{"formula": "tetragonal B2NP", "sg": "I-42d", "xc": "DD-r²SCANH", "calculated direct band gap [eV]": 3.503}
{"formula": "orthorhombic Ag3AuPd4Sc4", "sg": "Imm2", "xc": "DFT-PBEsol", "near-Fermi-level density of states (DOS, window half-width ≈ 0.4 eV) [states/eV per atom]": 0.545, "maximum zone-centre vibrational frequency of the computational cell [cm-1]": 244.2, "excess enthalpy over a mechanical mixture of I4mm ScPdAg and I4mm ScPdAu [meV/atom]": -3.762}
{"formula": "anatase titanium dioxide", "sg": "I4_1/amd", "xc": "DFT (r2SCAN)", "remark": "doubtful: two programs disagree under PBEsol", "c-axis lattice thermal conductivity at 300 K [W m-1 K-1]": 8.513, "measured": "TiO2 (I41/amd): thermal conductivity 4.3 W/(m K) (film, 345 nm, along c, 295 K, time-domain thermoreflectance)"}
{"formula": "monoclinic Ca2O6PtRu", "sg": "C2/m", "xc": "hybrid DFT (HSE06)", "remark": "doubtful", "calculated band gap [eV]": 1.22}
{"formula": "tetragonal Cs2H4Pd", "sg": "P4_2/mnm", "case": "+3.6% uniaxial strain along [001]", "xc": "DFT (r2SCAN)", "lattice parameter along the a axis [Å]": 6.143, "unit-cell edge length c [Å]": 9.244, "crystal density [g/cm^3]": 3.582, "average nearest-neighbour interatomic distance [Å]": 2.076, "shortest H–X distance (X in the first shell) [Å]": 1.648, "maximum distance from H to its first-shell neighbors [Å]": 1.651}
{"formula": "InGa2Al2As5", "sg": "Imm2", "xc": "PET-MAD-S 1.6 (machine-learned potential)", "remark": "without LO-TO splitting", "highest-frequency Γ mode without LO–TO splitting [cm-1]": 382}
{"formula": "triclinic PtW", "sg": "P-1", "xc": "DFT-PBEsol", "formation energy from the elements [eV/atom]": -0.20}
{"formula": "orthorhombic BrF2IRb2", "sg": "Cmcm", "xc": "PET-MAD-S 1.6 (machine-learned potential)", "formation energy from the elements [eV/atom]": -2.05}
{"formula": "SrAg2Ga", "sg": "R-3m", "xc": "HISS", "calculated band gap [eV]": 0.00}
{"formula": "trigonal AsGaInP", "sg": "P3m1", "xc": "WC", "lowest optical phonon frequency at Γ (imaginary shown as negative) [cm-1]": 50.89}
{"formula": "orthorhombic La2PtZn", "sg": "Amm2", "xc": "DFT (r2SCAN)", "total EPC strength λ": 0.635, "mean free path of electrons at 300 K [nm]": 3.110}
{"formula": "rhombohedral AgBa2Br6Na", "sg": "R3", "case": "at 0.5 GPa", "xc": "DFT (r2SCAN)", "ΔV/V_0 [%]": -3.054}
{"formula": "rhombohedral Mo2Ti2V", "sg": "R-3m", "xc": "HISS", "C33 [GPa]": 302.0, "C44 [GPa]": 71.00, "Poisson's ratio (Hill)": 0.357, "longitudinal wave speed c_L in a polycrystal [km s⁻¹]": 6.148, "transverse wave speed c_T in a polycrystalline solid [km s⁻¹]": 2.900, "Debye characteristic temperature from elastic data [K]": 391.7}
{"formula": "tetragonal Ni2B (dinickel boride)", "sg": "I4/mcm", "xc": "hybrid DFT (HSE06)", "near-Fermi-level density of states (DOS, window half-width ≈ 0.2 eV) [states/eV per atom]": 0.373}
{"formula": "tetragonal Ca2CdTe4Zn", "sg": "I-4", "xc": "DFT-PBEsol", "hole effective mass (harmonic mean over directions) [m_0]": 0.737, "modulus of rigidity (Hill average) [GPa]": 4.94, "Hill Young's modulus E_H [GPa]": 14.01, "C11 [GPa]": 50.11, "C12 [GPa]": 32.84}
{"formula": "orthorhombic CoSiTa", "sg": "Cmcm", "xc": "MACE-MPA-0 (machine-learned potential)", "lowest optical phonon frequency at Γ (imaginary shown as negative) [cm-1]": 109.4}
{"formula": "monoclinic Al2InP2Sb", "sg": "Cm", "xc": "AM05", "calculated direct band gap [eV]": 1.099}
{"formula": "bismuthinite (bismuth sulfide)", "case": "+3.6% shear strain between [010] and [100]", "xc": "rVV10", "lowest optical phonon frequency at Γ (imaginary shown as negative) [cm-1]": 16.25}
{"formula": "KLi5H4At2", "sg": "C222", "xc": "hybrid DFT (HSE06)", "formation energy from the elements [eV/atom]": -0.64}
{"formula": "rhombohedral CdSeTe4Zn4", "sg": "R3m", "xc": "DFT (LDA)", "hole effective mass (harmonic mean over directions) [m_0]": 0.184}
{"formula": "ZnAsS3", "sg": "C2/m", "case": "+1% biaxial strain in the (001) plane", "xc": "HSE06+D3", "atomic volume [Å³/atom]": 21.4}
{"formula": "trigonal ordered AlAs0.5Sb0.5", "sg": "P3m1", "case": "at 1 GPa", "xc": "AM05", "atomic volume [Å³/atom]": 25.7}
{"formula": "tetragonal InLaSiZn2", "sg": "I4mm", "case": "on the lattice of Mg2LaInSi", "xc": "hybrid DFT (HSE06)", "calculated band gap [eV]": 0.00}
{"formula": "tetragonal Ge2Ni2PdTi", "sg": "P4mm", "xc": "DFT (r2SCAN)", "near-Fermi-level density of states (DOS, window half-width ≈ 0.2 eV) [states/eV per atom]": 0.990}